Formula & Symmetry & Theory & Volume [Å³/atom] & experiment \\
\hline
Sr3Bi2Al2O3 & P3 & r²SCANh & 27.2 & - \\
LuPuO4 & C2/m, #12 & r²SCAN & 12.2 & - \\
AgMo6Te6 & C2/m & r²SCAN+D4 & 25.3 & volume = 24.63 Å³/atom (diffraction) \\
Mg4Zn3O7 & I4/mmm & r²SCAN & 9.5 & - \\
Si2C2H & P3m1, #156 & r²SCAN+rVV10 & 10.2 & - \\
Sr4Co3IrO12 & Im-3m, #229 & r²SCAN & 11.6 & - \\
Ba6Mg2MnZrMo2O18 & I4/mmm, #139 & r²SCAN+U & 13.3 & - \\
Ta2Mo4C5 & P2/m & r²SCAN & 11.1 & - \\
cuprite (dicopper oxide) & - & r²SCAN & 12.8 & volume = 12.97 Å³/atom (diffraction) \\
gamma-TiAl & P4/mmm & r²SCAN & 16.1 & - \\
CsLi17Nb18O36 & Pm & r²SCAN & 10.1 & - \\
ordered Zn5In0.5Ga1.5O8 & P2/m, #10 & r²SCAN & 11.5 & - \\